Q: What does DFT-r2SCAN give for Nb3O7 (C2/m) (remark: the magnetic order is undecided)?
A: The site magnetic moment (max.) is 0.19 μ_B, the saturation magnetisation μ_0M_s is 0.05 T and the Fermi-level spin polarization magnitude is 0.00 %.

Q: What does DFT-r2SCAN give for V3S4 (P6_3/m)?
A: The site magnetic moment (max.) is 1.71 μ_B, the saturation magnetisation μ_0M_s is 0.00 T and the min(E_non-FM) − EFM is -119 meV per magnetic atom.

Q: What does DFT-r2SCAN give for NaV2O4 (Pnma)?
A: The site magnetic moment (max.) is 1.23 μ_B, the saturation magnetisation μ_0M_s is 0.50 T, the Fermi-level spin polarization magnitude is 100 % and the min(E_non-FM) − EFM is 20 meV per magnetic atom.

Task: estimate the DFT-r2SCAN result for Cu18In9Ga8CmO36 (P-3m1) (remark: the magnetic order is undecided).
Answer: site magnetic moment (max.) 6.36 μ_B, saturation magnetisation μ_0M_s 0.09 T and min(E_non-FM) − EFM 0.0 meV per magnetic atom

Task: estimate the r²SCAN+U+rVV10 result for Cu13O7 (P-1).
Answer: site magnetic moment (max.) 0.44 μ_B, saturation magnetisation μ_0M_s 0.00 T and min(E_non-FM) − EFM -2 meV per magnetic atom

Task: estimate the DFT-r2SCAN result for Ti10SiSb5 (I422) (remark: the magnetic order is undecided).
Answer: site magnetic moment (max.) 0.06 μ_B, saturation magnetisation μ_0M_s 0.02 T, Fermi-level spin polarization magnitude 4 % and min(E_non-FM) − EFM 0.0 meV per magnetic atom

Q: What does DFT-r2SCAN give for Cr2SnF8 (P2/c)?
A: The site magnetic moment (max.) is 2.39 μ_B, the saturation magnetisation μ_0M_s is 0.00 T and the min(E_non-FM) − EFM is -4 meV per magnetic atom.

Q: What does r²SCAN+rVV10 give for CdZnMn2Te4 (P-42m)?
A: The site magnetic moment (max.) is 4.33 μ_B, the saturation magnetisation μ_0M_s is 0.00 T and the min(E_non-FM) − EFM is -68 meV per magnetic atom.

Q: What does DFT-r2SCAN give for Y26Ni4Co9PdSi13I25 (R3) (remark: the magnetic order is undecided)?
A: The site magnetic moment (max.) is 0.83 μ_B, the saturation magnetisation μ_0M_s is 0.03 T, the Fermi-level spin polarization magnitude is 56 % and the min(E_non-FM) − EFM is 0.0 meV per magnetic atom.

Q: What does DFT-HSE06 give for AlCrTi2Ta2O12 (Cmmm)?
A: The site magnetic moment (max.) is 2.45 μ_B, the saturation magnetisation μ_0M_s is 0.00 T and the min(E_non-FM) − EFM is -2 meV per magnetic atom.

Q: What does DFT-r2SCAN give for Gd3Al4SiO11N (F222) (remark: the magnetic order is undecided)?
A: The site magnetic moment (max.) is 6.88 μ_B, the saturation magnetisation μ_0M_s is 0.18 T and the min(E_non-FM) − EFM is -1 meV per magnetic atom.

Task: estimate the r²SCAN+U+rVV10 result for Cr4O5F2 (C2221).
Answer: site magnetic moment (max.) 2.40 μ_B, saturation magnetisation μ_0M_s 0.00 T and min(E_non-FM) − EFM -38 meV per magnetic atom

Q: What does r²SCAN+U+rVV10 give for CoAl2O4 (Pnma)?
A: The site magnetic moment (max.) is 2.60 μ_B, the saturation magnetisation μ_0M_s is 0.00 T and the min(E_non-FM) − EFM is -7 meV per magnetic atom.
When CoAl2O4 (spinel, Fd-3m) is measured, the ordered moment is 1.9 μB (for Co, 3 K, neutron powder diffraction).

Q: What does DFT-HSE06 give for FeGaO3 (R-3)?
A: The site magnetic moment (max.) is 3.99 μ_B, the saturation magnetisation μ_0M_s is 0.00 T and the min(E_non-FM) − EFM is -11 meV per magnetic atom.
As measured, FeGaO3 (Pna21) has an ordered moment of 3.9 μB (for Fe, Fe1 site). As measured, FeGaO3 (orthorhombic Pc2_1n, Pna21) has a saturation moment per atom of 0.09 μB (ceramic, 5 K, vibrating sample magnetometry).

Task: estimate the r²SCAN+U result for Hf3W2(PO4)6 (R3).
Answer: site magnetic moment (max.) 1.62 μ_B, saturation magnetisation μ_0M_s 0.00 T and min(E_non-FM) − EFM -45 meV per magnetic atom

Q: What does r²SCAN+U give for Cr8TiSn7As8O48 (C2) (remark: the magnetic order is undecided)?
A: The site magnetic moment (max.) is 2.42 μ_B, the saturation magnetisation μ_0M_s is 0.00 T and the min(E_non-FM) − EFM is -1.3 meV per magnetic atom.

Q: What does r²SCAN+rVV10 give for TcB6O12 (P-1) (remark: the magnetic order is undecided)?
A: The site magnetic moment (max.) is 0.54 μ_B, the saturation magnetisation μ_0M_s is 0.06 T and the min(E_non-FM) − EFM is 1 meV per magnetic atom.

Q: What does DFT-r2SCAN give for Mn2MoN3 (P6_3/mmc)?
A: The site magnetic moment (max.) is 3.41 μ_B, the saturation magnetisation μ_0M_s is 0.00 T, the Fermi-level spin polarization magnitude is 0.00 % and the min(E_non-FM) − EFM is -196 meV per magnetic atom.

Task: estimate the DFT-r2SCAN result for Co6InSnC2 (Fm-3m).
Answer: site magnetic moment (max.) 1.04 μ_B, saturation magnetisation μ_0M_s 0.64 T, Fermi-level spin polarization magnitude 18 % and min(E_non-FM) − EFM 39 meV per magnetic atom

Task: estimate the DFT-r2SCAN result for Co3Ni8IrSb12 (P-31m) (remark: the magnetic order is undecided).
Answer: site magnetic moment (max.) 0.44 μ_B, saturation magnetisation μ_0M_s 0.00 T, Fermi-level spin polarization magnitude 0.00 % and min(E_non-FM) − EFM -3 meV per magnetic atom

Task: estimate the DFT-r2SCAN result for Eu2Si (Pnma).
Answer: site magnetic moment (max.) 6.86 μ_B, saturation magnetisation μ_0M_s 1.88 T, Fermi-level spin polarization magnitude 100 % and min(E_non-FM) − EFM 21 meV per magnetic atom

Task: estimate the DFT-r2SCAN result for Cr3MnFe4Al8Si8 (Cmm2) (remark: the magnetic order is undecided).
Answer: site magnetic moment (max.) 0.85 μ_B, saturation magnetisation μ_0M_s 0.04 T, Fermi-level spin polarization magnitude 100 % and min(E_non-FM) − EFM 2 meV per magnetic atom

Task: estimate the DFT-r2SCAN result for Hf2Ti (P6_3/mmc).
Answer: site magnetic moment (max.) 0.52 μ_B, saturation magnetisation μ_0M_s 0.00 T, Fermi-level spin polarization magnitude 0.00 % and min(E_non-FM) − EFM -7 meV per magnetic atom

Task: estimate the DFT-r2SCAN result for Ta3Co4Be7Si (Fm-3m) (remark: the magnetic order is undecided).
Answer: site magnetic moment (max.) 0.40 μ_B, saturation magnetisation μ_0M_s 0.00 T, Fermi-level spin polarization magnitude 0.00 % and min(E_non-FM) − EFM -1 meV per magnetic atom